Computed values

[HSE06] B1 AlN, at 15 GPa: calculated lowest direct bandgap = 8.107 eV [experimental value: AlN (F-43m): smallest direct gap 5.93 eV (film, spectroscopic ellipsometry)]
[PBEsol] rhombohedral Mg2Se4TeZn3 in R3m, #160: calculated lowest direct bandgap = 0.506 eV
[DD-r2SCANH] YGaCO in R-3m, -4.5% uniaxial strain along [1-100], other dimensions held: calculated lowest direct bandgap = 2.565 eV
[HSE06] Na2AcLaSe4 in P2/m, on the lattice of Na2AcYSe4: calculated lowest direct bandgap = 2.932 eV
[HSE06] orthorhombic CsHO in Cmc2_1, #36, +1.5% biaxial strain in the (001) plane: calculated lowest direct bandgap = 5.192 eV, E(ε) − E(0) = 0.390 meV/atom, mean in-plane stress (negative in compression) = 0.256 GPa
[r2SCAN] HgSb2S2Cl2 in C2/m, on the lattice of HgSb2Se2Cl2: calculated lowest direct bandgap = 1.557 eV
[HSE06] trigonal Cd3HgSe3Te in P3m1, #156: calculated lowest direct bandgap = 0.472 eV
[r2SCANh] monoclinic MgO3Si in C2/m, #12: calculated lowest direct bandgap = 6.724 eV [experimental value: MgO3Si (enstatite, Pbca): band gap 8.8 eV (300 K, normal-incidence specular reflectance)]
[revPBE0] trigonal GeO6SnTi in P312, #149, on the lattice of SnGeSiO6: calculated lowest direct bandgap = 5.752 eV
[DD-r2SCANH] monoclinic F6SrZn2 in C2/m, #12, -1.2% biaxial strain in the (001) plane: calculated lowest direct bandgap = 11.06 eV
[HISS+SOC] tetragonal double perovskite O6Sr2WZn: calculated lowest direct bandgap = 5.569 eV
[r2SCAN] tetragonal CuGaHg2S4 in I-42m, #121: calculated lowest direct bandgap = 0.252 eV
[PBEsol] tetragonal ordered Mg0.6Zn0.4Se in I-4m2, #119, +3% uniaxial strain along [110], other dimensions held: calculated lowest direct bandgap = 1.701 eV
[r2SCAN] monoclinic AlGaS3 in Cc, #9, +0.5% uniaxial strain along [001]: calculated lowest direct bandgap = 2.755 eV
[r2SCAN] orthorhombic PbSSe3Zn3 in Pmm2, #25: calculated lowest direct bandgap = 1.810 eV
[LDA] Ge5SSeTe3 in Cm: calculated lowest direct bandgap = 0.469 eV
[TASK] trigonal GeMoSi in P3_212, #153, +0.75% biaxial strain in the (0001) plane (remark: doubtful: the gap is so narrow that the bands may be crossed or inverted): calculated lowest direct bandgap = 0.553 eV
[HSE06] rhombohedral Al3InO8Zn2 in R-3m, #166: calculated lowest direct bandgap = 4.756 eV
[MN15] Ta2O5 in Pmmn: calculated lowest direct bandgap = 6.197 eV [experimental value: Ta2O5 (Amm2): band gap 4.0 eV (powder, diffuse reflectance)]
[HSE06] tetragonal CuGeInS4 in I-4, #82: calculated lowest direct bandgap = 2.432 eV
[HSE06] monoclinic Cl2HfI4K2 in C2/m, #12, +2.4% uniaxial strain along [001], other dimensions held: calculated lowest direct bandgap = 3.066 eV
[HSE06] CaScCuTe3 in P21/m: calculated lowest direct bandgap = 0.948 eV
[r2SCAN] rhombohedral AlIn3N7Sc3 in R3m, #160: calculated lowest direct bandgap = 1.577 eV
[GW (G0W0 from r2SCAN)] Tl2HfBr2I4 in C2/m: calculated lowest direct bandgap = 3.789 eV
[rVV10] trigonal S3Se3Sn2Ti in P3m1, #156, at 2 GPa (remark: doubtful: the gap is so narrow that the bands may be crossed or inverted): calculated lowest direct bandgap = 0.336 eV
[DD-r2SCANH] B3N2P in I-4m2, +1.5% biaxial strain in the (110) plane, other dimensions held: calculated lowest direct bandgap = 2.814 eV
[DD-r2SCANH] cubic BiLiRuZr in F-43m, #216: calculated lowest direct bandgap = 1.492 eV
[TASK] trigonal As2CaSr2 in P-3m1, #164: calculated lowest direct bandgap = 2.132 eV
[r2SCAN] orthorhombic Na2S3Si in Cmc2_1, #36: calculated lowest direct bandgap = 3.644 eV
[HSE06] Si2CN4 in Aea2, -2.4% uniaxial strain along [100]: calculated lowest direct bandgap = 5.825 eV, E(ε) − E(0) = 3.589 meV/atom, uniaxial stress (+ tensile, − compressive) = -3.594 GPa
[HLE17] tetragonal P2SnZn in P-4m2, #115: calculated lowest direct bandgap = 0.909 eV [experimental value: P2SnZn (chalcopyrite, I-42d): band gap 1.45 eV (300 K, direct, undoped)]
[r2SCAN] tetragonal Al2As2GaP in I-4m2, #119: calculated lowest direct bandgap = 1.816 eV